Relaxed structures from a DFT study of Ag on Zr's site in PbZrO3 (Pbam)

They can include metastable forms and reference structures, such as a clean host or a free molecule. Learned potentials proposed many of the starting structures, and made any amorphous part.

A periodic cell (AgO96Pb32Zr31, charge -4, atomic moments summing to 0.6 μB), relaxed in r2SCAN:
160
Lattice="0 11.8259 -8.2202 0 -11.8259 -8.2202 -11.8314 0 -8.2202" pbc="T T T"
O -11.509 2.302 -22.693
O -8.99 0.07 -22.523
Pb -10.577 1.692 -20.732
O -10.53 -1.798 -20.552
O -10.225 3.973 -20.437
O -5.851 0.046 -18.853
O -11.775 -5.872 -18.678
O -8.779 -0.109 -18.571
Zr -10.286 -1.481 -18.491
Zr -7.47 1.483 -18.505
Zr -10.414 4.463 -18.467
O -9.123 -3.174 -18.328
O -6.163 -2.756 -18.311
O -11.725 -8.9 -18.198
O -11.716 2.867 -18.165
O -5.825 2.877 -18.224
O -8.784 2.995 -18.118
O -9.849 -6.858 -16.662
O -7.684 -4.707 -16.466
O -1.229 1.143 -16.456
Pb -4.697 1.551 -16.476
Pb -7.637 4.385 -16.475
Pb -10.57 -10.295 -16.411
Pb -7.7 -7.453 -16.399
Pb -10.065 -4.514 -16.352
Pb -7.143 -1.517 -16.446
O -10.636 -1.162 -16.434
O -4.725 -1.117 -16.448
O -7.075 1.101 -16.438
Pb -10.607 1.539 -16.448
O -10.054 4.812 -16.416
O -7.664 7.052 -16.435
Pb -10.067 7.481 -16.446
Ag -11.025 -7.294 -14.742
O -3.084 -3.055 -14.651
O -6.055 -2.815 -14.698
O -11.621 2.821 -14.666
O -5.695 2.79 -14.657
O -8.649 3.113 -14.654
O -9.019 8.772 -14.67
O -8.521 -8.751 -14.64
O -8.98 -2.992 -14.587
O -2.756 3.084 -14.636
Zr -4.511 -7.383 -14.406
Zr -7.325 -4.416 -14.359
Zr -10.3 -1.466 -14.378
Zr -4.399 -1.488 -14.376
Zr -1.571 1.437 -14.386
Zr -7.437 1.464 -14.399
Zr -4.448 4.435 -14.381
Zr -10.407 4.455 -14.391
Zr -7.32 7.385 -14.396
Zr -10.321 10.34 -14.373
O -5.93 -5.925 -14.321
O -0.26 -0.342 -14.163
O -3.055 0.023 -14.211
O -8.914 0.063 -14.24
O -5.928 5.888 -14.248
O -2.997 -5.898 -14.013
O -8.894 -5.719 -14.005
O -5.956 -0.036 -13.994
O -11.809 0.057 -14.02
O -8.878 5.939 -14.007
O -2.944 5.916 -13.979
Pb -7.992 -7.442 -12.703
Pb -1.442 4.639 -12.533
Pb -4.753 -10.291 -12.357
Pb -1.834 -7.404 -12.369
Pb -10.187 -4.547 -12.425
Pb -10.644 1.415 -12.372
O -10.165 4.047 -12.369
Pb -7.658 4.46 -12.406
O -7.498 7.801 -12.356
O -7.299 -10.07 -12.33
O -4.333 -7.702 -12.349
Pb -4.161 -4.5 -12.281
O -1.601 -4.085 -12.336
O -7.286 -4.035 -12.322
O -4.604 -1.873 -12.321
O -10.503 -1.763 -12.326
Pb -7.092 -1.462 -12.304
Pb -1.196 -1.404 -12.256
Pb -4.749 1.487 -12.349
O -1.309 1.7 -12.326
O -7.224 1.833 -12.344
O -4.455 4.05 -12.347
Pb -10.018 7.389 -12.286
Pb -4.16 7.388 -12.285
O -4.589 9.975 -12.32
Pb -7.049 10.336 -12.215
O -8.805 5.912 -10.819
O -2.961 -5.914 -10.672
O -5.913 -0.022 -10.673
O -11.78 0.06 -10.651
O -2.926 5.881 -10.72
O -8.888 -5.901 -10.597
O -0.07 -0.096 -10.497
O -8.831 -0.022 -10.453
O -0.033 5.932 -10.495
O -5.822 -5.823 -10.37
O -2.977 0.006 -10.406
O -5.866 5.946 -10.406
Zr -1.529 -10.328 -10.272
Zr -4.49 -7.393 -10.26
Zr -7.356 -4.484 -10.321
Zr -1.41 -4.455 -10.286
Zr -10.292 -1.461 -10.284
Zr -4.387 -1.471 -10.268
Zr -7.438 1.475 -10.288
Zr -1.514 1.489 -10.296
Zr -10.381 4.434 -10.334
Zr -4.442 4.435 -10.339
Zr -7.334 7.363 -10.288
Zr -1.464 7.421 -10.27
Zr -4.354 10.379 -10.262
O -2.957 -8.903 -10.211
O -5.704 2.793 -10.058
O -8.697 3.06 -10.059
O -0.186 9.011 -10.067
O -3.148 -3.114 -10.03
O -8.974 -3.006 -9.953
O -0.19 -2.851 -10.027
O -2.83 3.03 -9.966
O -3.228 8.681 -9.974
O -6.075 -2.836 -9.944
Pb -4.239 -4.417 -8.271
Pb -7.165 -1.597 -8.259
Pb -1.19 -1.447 -8.313
Pb -4.657 1.535 -8.285
Pb -1.571 -7.336 -8.197
O -4.208 -7.056 -8.222
O -1.723 -4.806 -8.193
O -10.65 -1.107 -8.23
O -4.706 -1.084 -8.221
O -7.067 1.132 -8.242
O -1.217 1.134 -8.199
Pb -1.742 4.382 -8.244
O -4.126 4.769 -8.23
O -1.8 7.009 -8.231
Pb -4.19 7.405 -8.17
Pb -1.189 10.352 -8.082
O -6.062 -2.851 -6.485
O -0.053 8.814 -6.532
O -3.2 -3.07 -6.44
O -0.225 -2.725 -6.37
O -5.64 2.735 -6.351
O -2.722 3.141 -6.364
Zr -4.406 -1.444 -6.171
Zr -7.424 1.395 -6.197
Zr -1.527 1.471 -6.16
Zr -1.423 7.364 -6.155
Zr -1.501 -4.303 -6.15
O -2.973 0.029 -5.971
O -0.069 5.827 -5.987
O -5.93 -0.046 -5.762
O -0.086 -5.504 -5.378
O -1.836 -3.882 -4.056
Pb -1.195 -1.397 -4.057
O -1.274 1.854 -4.118
O -2.854 -0.096 -2.249

A periodic cell (AgO96Pb32Zr31, charge -3), relaxed in r2SCAN:
160
Lattice="0 11.8259 -8.2202 0 -11.8259 -8.2202 -11.8314 0 -8.2202" pbc="T T T"
O -11.532 2.404 -22.735
O -8.953 0.025 -22.501
Pb -10.578 1.665 -20.778
O -10.555 -1.819 -20.558
O -10.165 3.961 -20.411
O -5.883 0.003 -18.843
O -11.802 -5.883 -18.726
O -8.818 -0.068 -18.561
Zr -10.412 -7.383 -18.523
O -9.049 -3.095 -18.461
Zr -10.294 -1.48 -18.493
Zr -7.468 1.465 -18.49
Zr -10.399 4.465 -18.465
O -6.133 -2.769 -18.326
O -11.691 -8.947 -18.232
O -5.762 2.834 -18.223
O -11.7 2.863 -18.124
O -8.762 2.985 -18.066
O -10.028 -6.91 -16.578
Pb -7.142 -1.519 -16.486
Pb -7.664 4.388 -16.454
Pb -10.058 7.451 -16.454
Pb -10.576 -10.294 -16.433
O -7.652 -4.627 -16.446
O -10.644 -1.189 -16.432
O -4.733 -1.166 -16.445
O -7.055 1.076 -16.422
O -1.212 1.137 -16.45
Pb -4.705 1.527 -16.447
Pb -10.589 1.572 -16.446
O -10.036 4.825 -16.397
O -7.664 7.081 -16.426
Pb -7.86 -7.431 -16.269
Pb -10.2 -4.585 -16.263
O -11.664 2.868 -14.684
O -8.696 3.058 -14.683
O -2.753 3.082 -14.653
O -8.57 -8.807 -14.573
O -3.162 -3.117 -14.609
O -6.153 -2.711 -14.611
O -5.725 2.845 -14.647
O -9.046 8.735 -14.617
O -9.125 -3.111 -14.461
Zr -4.484 -7.397 -14.39
Ag -11.258 -7.326 -14.414
Zr -7.285 -4.433 -14.382
Zr -10.321 -1.455 -14.393
Zr -4.401 -1.484 -14.379
Zr -1.564 1.421 -14.391
Zr -7.442 1.465 -14.378
Zr -4.463 4.447 -14.386
Zr -10.397 4.453 -14.375
Zr -7.312 7.38 -14.39
Zr -10.325 10.336 -14.378
O -5.814 -5.843 -14.293
O -11.557 -5.234 -14.327
O -8.863 -0.008 -14.222
O -3.022 -0.005 -14.194
O -5.848 5.942 -14.239
O -8.761 -5.826 -14.056
O -0.175 -0.222 -14.083
O -2.932 -5.948 -14.006
O -5.901 0.023 -13.975
O -11.772 0.102 -13.964
O -8.814 5.89 -14.002
O -2.866 5.884 -14.014
Pb -7.948 -7.478 -12.647
Pb -10.119 -4.52 -12.606
Pb -4.784 -10.344 -12.354
Pb -7.107 -1.491 -12.371
O -10.135 4.047 -12.353
O -7.45 7.764 -12.355
O -7.284 -10.078 -12.312
O -4.28 -7.737 -12.325
Pb -1.78 -7.348 -12.332
Pb -4.125 -4.446 -12.323
O -1.627 -4.089 -12.344
O -7.348 -4.048 -12.32
O -4.617 -1.87 -12.324
O -10.556 -1.819 -12.322
Pb -1.174 -1.419 -12.277
Pb -10.633 1.421 -12.298
Pb -4.752 1.437 -12.3
O -7.267 1.834 -12.332
O -1.333 1.805 -12.325
O -4.25 4.09 -12.336
Pb -1.806 4.426 -12.276
Pb -7.693 4.484 -12.344
Pb -10.013 7.436 -12.278
O -4.583 9.961 -12.332
Pb -4.171 7.374 -12.236
Pb -7.07 10.282 -12.213
O -5.928 -0.015 -10.68
O -8.813 5.908 -10.75
O -2.952 5.907 -10.656
O -2.926 -5.943 -10.643
O -0.065 -0.062 -10.557
O -11.807 0.045 -10.643
O -8.847 -5.934 -10.542
O -8.877 0 -10.451
O -5.85 5.973 -10.47
O -3.006 0.047 -10.432
O -0.044 5.884 -10.417
Zr -1.526 -10.352 -10.281
Zr -4.507 -7.386 -10.292
O -5.813 -5.829 -10.331
Zr -7.367 -4.489 -10.324
Zr -1.409 -4.438 -10.284
Zr -10.303 -1.483 -10.293
Zr -4.401 -1.462 -10.277
Zr -7.466 1.476 -10.28
Zr -1.496 1.466 -10.282
Zr -4.507 4.439 -10.269
Zr -7.362 7.377 -10.256
Zr -1.412 7.395 -10.277
Zr -4.356 10.374 -10.279
O -3.158 -3.103 -10.067
O -5.705 2.793 -10.091
O -3.185 8.689 -10.058
O -2.805 -8.752 -10.005
O -8.97 -3.005 -9.962
O -0.179 -2.841 -10.05
O -8.714 3.066 -10.004
O -2.759 3.111 -10.046
O -0.168 8.995 -9.985
O -6.064 -2.84 -9.937
Pb -1.764 -7.426 -8.26
Pb -4.254 -4.403 -8.311
Pb -7.179 -1.615 -8.277
Pb -1.242 -1.457 -8.283
O -4.121 -7.038 -8.219
O -1.755 -4.768 -8.239
O -10.658 -1.104 -8.227
O -4.713 -1.065 -8.228
O -7.058 1.136 -8.236
O -1.223 1.11 -8.199
Pb -4.677 1.51 -8.247
Pb -1.701 4.365 -8.247
O -4.145 4.763 -8.23
O -1.808 7.04 -8.225
Pb -4.166 7.404 -8.216
Pb -1.177 10.32 -8.159
O -3.197 -3.068 -6.478
O -6.086 -2.817 -6.478
O -0.122 8.893 -6.506
O -2.758 3.102 -6.418
O -0.367 -2.568 -6.326
O -5.665 2.762 -6.335
Zr -1.532 -4.342 -6.179
Zr -4.405 -1.454 -6.18
Zr -7.425 1.377 -6.186
Zr -1.525 1.487 -6.154
Zr -1.416 7.362 -6.161
O -2.927 -0.015 -5.992
O -0.004 5.89 -5.986
O -5.885 -0.013 -5.752
Pb -1.176 -1.451 -4.192
O -1.649 -4.035 -4.095
O -1.337 1.868 -4.105
O -2.949 0.001 -2.211

A periodic cell (AgO48Pb16Zr15, charge -3), relaxed in r2SCAN with forces of up to 0.16 eV/Å left:
80
Lattice="-5.9157 0 8.2202 5.9157 0 8.2202 0 11.8259 0" pbc="T T T"
O -0.078 8.962 1.834
Zr -1.459 7.454 2.051
O -0.144 5.966 2.44
O -0.136 11.755 2.426
O -0.042 2.706 2.675
Pb -1.458 4.391 3.791
Pb 1.504 6.845 3.857
Pb 1.37 1.628 4.08
O -1.652 7.852 4.122
O 1.309 10.07 4.114
Pb -1.115 10.405 4.147
O -1.977 1.557 4.15
O 1.772 4.368 4.199
O -2.944 5.972 5.719
O -0.037 0.017 5.756
O 0.032 5.946 6.009
O 2.949 0.045 6.119
Zr -1.524 1.471 6.142
O 0.112 2.84 6.066
O 2.919 6.037 6.081
Zr -1.42 7.374 6.143
Zr 1.564 10.36 6.139
Zr 1.425 4.42 6.19
Zr -4.374 10.303 6.205
O -3.058 0.049 6.33
O -3.087 8.775 6.416
O -0.124 9.007 6.415
O 3.088 3.072 6.464
O 2.909 8.872 6.475
O -2.864 2.994 6.579
Pb -4.551 1.407 7.99
O -3.931 4.993 8.037
Pb 1.823 7.37 8.023
Pb 4.194 4.395 8.11
O -1.093 1.196 8.218
Pb 1.331 1.391 8.232
Pb -1.749 4.393 8.239
O 1.752 4.751 8.244
O -1.7 7.134 8.197
O 4.241 7.097 8.245
Pb -1.238 10.228 8.201
Pb 4.713 10.259 8.179
O 1.164 10.797 8.193
O 4.744 1.311 8.254
O -4.753 10.71 8.254
Pb -4.087 7.286 8.389
Ag -4.875 3.993 9.637
O -0.045 8.971 9.899
O -2.489 3.182 10.049
O 3.286 3.239 10.037
O -2.926 8.947 10.034
O 2.879 8.898 10.002
O 0.384 2.657 10.182
O -3.115 0.177 10.337
O 2.649 0.244 10.253
Zr -1.477 1.404 10.261
Zr 4.382 1.415 10.278
Zr 1.467 4.438 10.281
Zr -1.338 7.415 10.306
Zr -4.357 10.347 10.295
Zr 1.5 10.338 10.259
O -0.021 5.835 10.392
O -2.934 6.137 10.494
O 2.89 6.005 10.646
O -0.15 11.68 10.659
Pb -1.917 4.366 11.94
Pb 1.443 1.533 12.207
O -1.551 1.792 12.327
O 1.69 4.011 12.306
O -1.352 7.775 12.331
O 1.334 10.069 12.349
Pb 1.83 7.341 12.371
Pb -1.145 10.384 12.442
O -0.059 11.791 14.142
Zr 1.485 4.45 14.302
O 0.063 5.925 14.263
Zr -1.396 7.344 14.327
Zr -1.493 1.507 14.358
O 0.186 2.844 14.58
O -0.158 9.013 14.672

A periodic cell (AgO48Pb16Zr15, charge -1), relaxed in r2SCAN with forces of up to 0.15 eV/Å left:
80
Lattice="-5.9157 0 8.2202 5.9157 0 8.2202 0 11.8259 0" pbc="T T T"
O 0.211 2.873 1.798
O -0.16 9.007 1.809
Ag 1.426 4.46 2.061
Zr -1.436 7.413 2.058
O -0.103 5.91 2.276
O -0.002 0.014 2.373
Pb -1.707 4.509 3.947
Pb 1.2 1.55 4.032
O -1.295 1.828 4.106
Pb 1.745 7.336 4.12
O -1.615 7.824 4.101
O 1.325 10.012 4.107
Pb -1.129 10.358 4.171
O 1.74 3.9 4.324
O -2.876 5.891 5.636
O 0.053 0.041 5.832
O 2.965 5.914 5.826
O 0.046 5.974 6.01
O -2.854 11.738 6.039
O 3.046 11.774 6.039
Zr -1.512 1.493 6.155
Zr 4.405 1.501 6.194
Zr 1.424 4.447 6.226
Zr -1.436 7.373 6.153
Zr -4.361 10.375 6.175
Zr 1.548 10.387 6.155
O -3.233 8.654 6.33
O -2.836 3.012 6.424
O 2.744 8.731 6.392
O -0.245 9.065 6.351
O 0.13 2.862 6.511
O 3.121 3.026 6.578
O -4.017 4.952 8.003
O -1.189 1.101 8.232
O 4.769 1.157 8.24
Pb 1.219 1.544 8.21
Pb -4.664 1.63 8.25
Pb -1.812 4.395 8.212
O -1.809 7.08 8.201
O 4.166 7.094 8.204
Pb 1.772 7.46 8.215
Pb -1.216 10.336 8.187
Pb 4.724 10.304 8.227
O -4.72 10.659 8.205
O 1.162 10.672 8.218
Pb 4.22 4.368 8.272
O 1.824 4.812 8.264
Pb -4.219 7.328 8.252
O -2.766 3.1 10.025
O 3.187 3.125 10.05
O 2.815 8.806 9.987
O -0.137 8.947 10.015
O 0.217 2.788 10.061
O -3.124 8.75 10.05
Zr -1.526 1.445 10.271
Zr 4.375 1.447 10.284
Zr 1.393 4.483 10.273
Zr -1.429 7.434 10.256
Zr -4.38 10.357 10.27
Zr 1.52 10.363 10.284
O -2.99 0.039 10.41
O 2.906 0.062 10.407
O -0.105 5.86 10.376
O -3.11 5.909 10.638
O 2.922 5.963 10.646
O -0.028 11.815 10.652
Pb -1.927 4.406 12.243
Pb 1.15 1.504 12.286
O -1.347 1.845 12.341
O 1.643 4.053 12.277
O -1.682 7.696 12.297
O 1.345 10.018 12.324
Pb 1.791 7.411 12.416
Pb -1.153 10.379 12.465
O 0.042 0.03 14.005
O 0.091 6.022 14.179
Zr 1.446 4.461 14.314
Zr -1.437 7.36 14.359
O -0.265 9.076 14.526
O 0.162 2.876 14.643

A periodic cell (AgO48Pb16Zr15, charge -4, atomic moments summing to 0.5 μB), relaxed in r2SCAN:
80
Lattice="-5.9157 0 8.2202 5.9157 0 8.2202 0 11.8259 0" pbc="T T T"
Ag 0.967 4.62 1.72
O -0.237 9.025 1.828
O 0.141 2.555 1.959
O -0.037 11.752 2.396
O -0.154 6.218 2.787
Pb 1.343 1.741 3.807
Pb 1.648 7.264 3.942
Pb -1.567 4.639 4.012
O -1.792 1.559 4.105
O -1.842 7.966 4.131
O 1.344 10.069 4.109
Pb -1.187 10.53 4.118
O 1.712 4.059 4.229
O -2.864 5.863 5.577
O -0.039 5.923 5.911
O 2.918 5.976 5.936
O -0.085 11.743 5.947
Zr -1.503 1.501 6.118
Zr -1.459 7.432 6.129
Zr 1.53 10.383 6.131
O 2.989 11.819 6.085
Zr 4.389 1.479 6.164
Zr 1.407 4.463 6.178
Zr -4.413 10.386 6.194
O -2.909 11.741 6.188
O -0.128 8.932 6.321
O -3.269 8.641 6.397
O 0.076 2.909 6.535
O -2.862 2.999 6.484
O 3.075 3.033 6.539
O 2.831 8.811 6.467
O -3.946 5.015 7.98
Pb 1.741 7.433 8.068
Pb -1.292 10.453 8.118
O -1.193 1.086 8.246
O 4.737 1.095 8.204
Pb 1.189 1.556 8.228
Pb -1.783 4.37 8.229
Pb 4.131 4.366 8.193
O 1.786 4.826 8.238
O -1.787 7.155 8.182
Pb 4.652 10.343 8.186
O 1.133 10.63 8.21
O -4.774 10.673 8.228
Pb -4.721 1.599 8.282
O 4.168 7.072 8.256
Pb -4.224 7.361 8.251
O 3.09 3.027 9.907
O 0.221 2.791 10.042
O -2.588 3.128 9.99
O 2.608 8.653 10.018
O -3.229 8.671 10.112
O -0.314 9.138 10.129
Zr -1.43 7.412 10.248
Zr 1.467 10.351 10.24
O -2.773 11.564 10.207
Zr -1.569 1.404 10.308
Zr 4.329 1.432 10.284
Zr 1.412 4.453 10.287
O 0.015 5.951 10.331
Zr 4.376 7.49 10.3
Zr -4.41 10.337 10.27
O 2.992 11.675 10.271
O 0.072 0.056 10.671
O 3.008 5.829 10.674
O -2.926 6.045 10.673
Pb -2.001 4.395 11.969
Pb 1.199 1.502 12.3
O 1.552 4.017 12.29
O -1.47 7.777 12.338
O 1.334 10.007 12.342
Pb -1.155 10.257 12.295
O -1.285 1.811 12.352
Pb 1.733 7.456 12.4
O 0.042 0.045 14.061
Zr 1.442 4.45 14.31
O 0.095 6.014 14.275
Zr -1.434 7.368 14.353
O -0.23 9.051 14.603
O 0.125 2.913 14.73

A periodic cell (AgO48Pb16Zr15, charge +1), relaxed in HSE06 with forces of up to 0.10 eV/Å left:
80
Lattice="-5.9157 0 8.2202 5.9157 0 8.2202 0 11.8259 0" pbc="T T T"
O 0.284 2.888 1.817
O -0.134 8.954 1.815
Zr -1.396 7.371 2.051
O -0.025 5.781 2.203
O -0.023 0.022 2.37
Pb 1.126 1.556 3.994
O 1.537 4.104 4.032
Pb -1.724 4.438 3.952
O -1.308 1.84 4.092
Pb 1.797 7.353 4.138
O -1.619 7.662 4.108
O 1.326 10.054 4.105
Pb -1.079 10.354 4.175
O -0.007 0.003 5.845
O 2.937 5.92 5.788
O -2.961 5.902 5.893
O 0.028 5.939 6.049
O -2.931 11.82 6.005
O 3.014 11.802 6.044
Zr -1.539 1.494 6.146
Zr 4.369 1.495 6.17
Zr 1.427 4.463 6.189
Zr -1.403 7.368 6.174
Zr -4.346 10.38 6.168
Zr 1.565 10.394 6.159
O 3.127 3.107 6.298
O -3.161 8.721 6.338
O 0.165 2.857 6.388
O -2.824 3.067 6.43
O 2.764 8.735 6.385
O -0.201 9.02 6.366
O -1.204 1.215 8.221
O 4.718 1.275 8.236
Pb -4.714 1.63 8.231
Pb 1.143 1.588 8.199
Pb -1.785 4.401 8.195
O 1.767 4.704 8.206
O -1.781 7.083 8.227
O 4.165 7.066 8.214
Pb -4.134 7.44 8.245
Pb 1.807 7.492 8.219
Pb -1.154 10.308 8.176
Pb 4.771 10.254 8.227
O -4.722 10.627 8.207
O 1.189 10.646 8.222
Pb 4.2 4.365 8.266
O -4.179 4.766 8.303
O 0.165 2.844 10.041
O -3.099 8.773 10.036
O 2.85 8.776 10.042
O -0.121 8.953 10.016
O 3.183 3.142 10.122
O -2.824 3.19 10.118
Zr -1.515 1.43 10.29
Zr 4.316 1.423 10.276
Ag -4.407 4.457 10.28
Zr 1.391 4.478 10.275
Zr -1.388 7.436 10.263
Zr 1.541 10.348 10.283
Zr -4.352 10.367 10.274
O 2.905 0.041 10.413
O -3.005 0.071 10.394
O -0.061 5.884 10.383
O -0.045 0.002 10.6
O -3.071 5.912 10.646
O 2.954 5.925 10.594
O -1.314 1.831 12.323
O 1.567 4.142 12.331
Pb -1.83 4.444 12.305
O -1.66 7.667 12.306
O 1.316 10.027 12.321
Pb 1.112 1.493 12.357
Pb 1.872 7.398 12.399
Pb -1.12 10.354 12.454
O 0.009 0.017 14.016
Zr 1.431 4.45 14.336
O 0.005 5.92 14.26
Zr -1.417 7.359 14.369
O -0.228 9.031 14.547
O 0.187 2.834 14.598

A periodic cell (AgO48Pb16Zr15, net moment 1 μB), relaxed in HSE06:
80
Lattice="-5.9157 0 8.2202 5.9157 0 8.2202 0 11.8259 0" pbc="T T T"
O -0.157 8.971 1.816
O 0.289 2.834 1.853
Ag 1.476 4.45 2.06
Zr -1.464 7.428 2.053
O -0.216 5.848 2.271
O -0.021 0.018 2.369
Pb -1.651 4.518 3.849
Pb 1.129 1.562 3.956
O -1.303 1.812 4.091
O 1.533 4.105 4.059
Pb 1.78 7.323 4.131
O -1.689 7.718 4.119
O 1.32 10.037 4.102
Pb -1.093 10.372 4.187
O 0.013 0.003 5.831
O 2.923 5.917 5.819
O -2.971 5.894 5.857
O 0.022 5.95 6.002
O -2.88 11.767 6.03
O 3.038 11.774 6.038
Zr -1.533 1.498 6.136
Zr 1.56 10.396 6.148
Zr 4.382 1.496 6.16
Zr 1.418 4.457 6.169
Zr -1.43 7.359 6.168
Zr -4.343 10.384 6.172
O 3.099 3.071 6.325
O 0.144 2.858 6.401
O -3.202 8.689 6.363
O 2.747 8.732 6.383
O -0.227 9.022 6.353
O -2.863 3.013 6.452
O -1.162 1.16 8.21
O 4.711 1.242 8.23
Pb -4.718 1.648 8.225
Pb 1.179 1.575 8.166
Pb -1.81 4.371 8.223
Pb 4.181 4.392 8.218
O 1.756 4.694 8.207
O -1.795 7.082 8.22
O 4.126 7.062 8.209
Pb 1.778 7.506 8.188
Pb -1.166 10.301 8.159
Pb 4.763 10.276 8.203
O -4.726 10.617 8.21
O 1.174 10.642 8.213
O -4.176 4.734 8.276
Pb -4.155 7.396 8.259
O -3.113 8.757 10.039
O 2.809 8.796 9.982
O -0.124 8.924 10.018
O 0.272 2.747 10.069
O -2.622 3.114 10.107
O 3.222 3.174 10.13
Zr -1.505 1.391 10.262
Zr 4.33 1.435 10.266
Zr 1.389 4.478 10.276
Zr -1.41 7.427 10.263
Zr -4.366 10.351 10.272
Zr 1.527 10.357 10.285
O -2.998 0.038 10.394
O 2.896 0.06 10.401
O -0.148 5.803 10.368
O -3.114 5.926 10.614
O 2.868 5.957 10.631
O -0.024 11.775 10.635
Pb -1.85 4.382 12.184
Pb 1.122 1.52 12.274
O -1.284 1.814 12.322
O 1.48 4.112 12.329
O -1.667 7.649 12.306
O 1.345 10.01 12.329
Pb 1.82 7.397 12.455
Pb -1.116 10.347 12.481
O 0.018 0.002 14.036
Zr 1.431 4.437 14.333
O 0.024 5.941 14.298
Zr -1.434 7.341 14.366
O -0.246 9.028 14.536
O 0.151 2.85 14.645

A periodic cell (AgO48Pb16Zr15, charge -1), relaxed in HSE06 with forces of up to 0.10 eV/Å left:
80
Lattice="-5.9157 0 8.2202 5.9157 0 8.2202 0 11.8259 0" pbc="T T T"
O 0.29 2.803 1.858
O -0.201 9.038 1.85
Ag 1.469 4.425 2.045
O 0.002 0.039 2.38
O -0.217 6.117 2.618
Pb 1.125 1.554 3.947
Pb -1.556 4.642 3.883
Pb 1.567 7.157 3.982
O -1.296 1.776 4.093
O 1.522 4.141 4.059
O 1.305 10.04 4.104
Pb -1.112 10.432 4.142
O -1.814 7.85 4.158
O -2.978 5.891 5.816
O 0.02 11.825 5.834
O -0.023 5.939 5.91
O 2.892 5.942 5.915
O 3.018 11.793 6.037
Zr -1.53 1.496 6.132
Zr 4.396 1.481 6.141
Zr 1.426 4.455 6.13
Zr 1.565 10.386 6.128
O -2.869 11.751 6.054
Zr -1.463 7.38 6.163
Zr -4.344 10.387 6.182
O 0.139 2.858 6.388
O -2.872 2.992 6.43
O 3.092 3.059 6.357
O -3.214 8.688 6.44
O -0.205 8.998 6.377
O 2.804 8.786 6.459
Pb 1.223 1.558 8.118
Pb 4.139 4.394 8.109
Pb 1.789 7.496 8.137
Pb -1.163 10.289 8.145
Pb 4.754 10.298 8.144
O -1.129 1.135 8.205
O 4.716 1.228 8.226
Pb -4.726 1.657 8.21
Pb -1.798 4.372 8.219
O 1.721 4.678 8.201
O -1.8 7.067 8.208
O 4.144 7.065 8.246
Pb -4.159 7.383 8.25
O -4.723 10.614 8.221
O 1.166 10.664 8.212
O -4.163 4.669 8.27
O -3.139 8.731 10.047
O 2.729 8.786 9.978
O -0.155 8.925 10.015
O 0.402 2.655 10.099
O -2.366 3.12 10.105
O 3.237 3.182 10.101
Zr -1.469 1.349 10.245
Zr 4.344 1.472 10.258
Zr 1.422 4.46 10.27
O -0.186 5.738 10.34
Zr -1.425 7.41 10.273
Zr 4.402 7.491 10.281
Zr -4.372 10.352 10.276
Zr 1.522 10.376 10.273
O -2.992 0.029 10.399
O 2.909 0.064 10.391
O -3.128 5.928 10.585
O 2.853 5.953 10.674
O -0.01 11.742 10.687
Pb -1.77 4.345 12.038
Pb 1.167 1.577 12.216
O -1.246 1.806 12.331
O 1.397 4.097 12.333
O -1.567 7.617 12.307
O 1.35 9.989 12.342
Pb 1.767 7.421 12.435
Pb -1.094 10.311 12.471
O -0.003 11.793 14.08
Zr 1.427 4.438 14.339
Zr -1.459 7.331 14.342
O 0.01 5.924 14.368
O -0.23 9.009 14.558
O 0.133 2.855 14.676

A periodic cell (AgO48Pb16Zr15, charge -2, net moment 1 μB), relaxed in HSE06:
80
Lattice="-5.9157 0 8.2202 5.9157 0 8.2202 0 11.8259 0" pbc="T T T"
O -0.153 8.992 1.829
O 0.239 2.652 1.885
Ag 1.376 4.462 2.001
Zr -1.485 7.468 2.081
O -0.058 11.769 2.375
O -0.173 6.115 2.657
Pb 1.137 1.616 3.888
Pb -1.645 4.62 3.949
Pb 1.581 7.166 4.004
O -1.326 1.723 4.103
O 1.317 10.037 4.112
Pb -1.114 10.463 4.149
O 1.666 4.047 4.184
O -1.768 7.872 4.156
O -2.905 5.868 5.702
O 0.002 5.937 5.921
O 2.927 5.942 5.89
O 0.005 11.794 5.878
Zr -1.527 1.476 6.145
Zr 1.564 10.378 6.136
O -2.883 11.744 6.053
O 3.025 11.783 6.052
Zr 4.398 1.472 6.15
Zr 1.419 4.443 6.17
Zr -1.449 7.382 6.161
Zr -4.355 10.369 6.192
O 0.141 2.85 6.409
O -2.852 2.985 6.419
O -3.228 8.659 6.412
O -0.18 8.973 6.403
O 3.102 3.032 6.467
O 2.809 8.779 6.457
Pb 1.212 1.531 8.144
O -4.072 4.817 8.117
O -1.149 1.131 8.219
O 4.723 1.158 8.218
Pb -4.737 1.586 8.228
Pb 4.126 4.349 8.169
Pb -1.818 4.357 8.218
O 1.776 4.725 8.229
O -1.794 7.079 8.2
O 4.178 7.081 8.248
Pb 1.806 7.491 8.166
Pb -1.153 10.264 8.17
Pb 4.744 10.279 8.202
O -4.726 10.65 8.221
O 1.183 10.665 8.218
Pb -4.148 7.333 8.286
O 3.213 3.131 10.043
O -3.083 8.797 10.046
O 2.753 8.787 9.996
O -0.141 8.951 9.988
O 0.354 2.684 10.091
O -2.453 3.112 10.08
Zr -1.494 1.371 10.254
Zr 4.354 1.451 10.259
Zr 1.411 4.452 10.284
O -0.103 5.809 10.331
Zr -1.418 7.401 10.293
Zr -4.374 10.342 10.285
Zr 1.51 10.358 10.28
O 2.882 0.046 10.405
O -3.047 0.08 10.39
O -3.04 6.031 10.63
O 2.905 5.932 10.671
O -0.024 11.755 10.676
Pb -1.913 4.355 12.055
Pb 1.156 1.517 12.223
O -1.296 1.793 12.334
O 1.522 4.072 12.306
O -1.486 7.699 12.326
O 1.327 9.989 12.347
Pb 1.781 7.41 12.438
Pb -1.111 10.29 12.481
O 0.031 0.002 14.053
Zr 1.428 4.429 14.332
O 0.082 5.986 14.309
Zr -1.441 7.334 14.35
O -0.24 9.049 14.575
O 0.129 2.876 14.675
